Calculated properties

Zr₄Cu₄HgGe in Cmmm, no. 65 (+1% (010) biaxial strain) was studied in DFT (PBEsol), where its maximum first-shell bond length around zirconium equals 3.232 Å and its lattice strain Δd/d0 of the (010) planes equals -0.884 %. As measured, BN (hexagonal layered, P63/mmc) has a smallest direct gap of 6.36 eV (film, 300 K, photocurrent excitation spectroscopy). Within r2SCAN meta-GGA, h-BN in P6₃/mmc, no. 194 (-3% (0001) biaxial strain) is found to have a computed smallest valence-to-conduction band gap at the same k-point of 4.417 eV. InGaPAs in P3m1, no. 156 (under an applied pressure of 2 GPa) was studied in DFT (PBEsol) (remark: without LO-TO splitting), where its maximum zone-center phonon frequency (no LO-TO splitting) equals 327 cm⁻¹. Within DFT (PBEsol), HfTiC₂ in C2/m, no. 12 (+2.4% (100) biaxial strain) is found to have a computed energy gap of 0.00 eV. HfZr in P6̄m2, no. 187 was studied in PET-OMat-S (machine-learned potential), where its arithmetic mean of the Voigt and Reuss shear moduli equals 48.05 GPa, its polycrystalline Young's modulus (Hill) equals 123.8 GPa, its elastic modulus C11 equals 161.9 GPa, its elastic modulus C12 equals 63.00 GPa, its elastic modulus C13 equals 60.20 GPa and its elastic modulus C33 equals 188.2 GPa. In the lab, Fe (Im-3m) shows an ordered moment of 2.2 μB (bcc, for Fe, 0 K, neutron diffraction). ferrite (Fe) (Fmmm symmetry prior to relaxation) was studied in TPSS, where its DOS within ~0.2 eV of EF equals 1.002 states/eV per atom, its mean Fermi speed equals 3.703 10⁵ m/s, its near-EF spin polarization equals 16.75 % and its maximum local spin moment equals 2.411 Bohr magnetons. Within DFT (PBEsol), LaGdCuO₄ in Cmcm, no. 63 is found to have a lattice parameter along the a axis of 5.535 Å, a lattice constant b of 12.18 Å, a lattice parameter c of 5.523 Å, a crystallographic density Dx of 7.560 g/cm3 and a nearest-neighbor distance averaged over all atoms of 2.139 Å. HfTi₄N₅ in Immm, no. 71 was studied in MACE-MPA-0 (machine-learned potential), where its V/N equals 10.1 Å^3/atom. TaWS₄ in P6̄m2, no. 187 (+1.5% (0001) biaxial strain) was studied in r2SCAN+D3(BJ), where its lattice strain Δd/d0 of the (0001) planes equals -0.419 %. Within MACE-MPA-0 (machine-learned potential), Pb₂SSe in P4/mmm, no. 123 (-2% uniaxial strain parallel to [001]) is found to have an elastic strain energy of 3.920 meV atom⁻¹ and a uniaxial stress (tension positive) of -2.261 GPa. Rh₂Au₂CS in P4mm, no. 99 was studied in rev-vdW-DF2, where its formation energy from the elements equals 0.66 eV atom⁻¹. Mg₃ZnS₄ in R3̄m, no. 166 (at the lattice parameters of Mg₃ZnSe₄) was studied in DFT (PBEsol), where its nearest-neighbor distance averaged over all atoms equals 2.693 Å and its mean distance d_avg of the 6 nearest atoms from the S site equals 2.704 Å.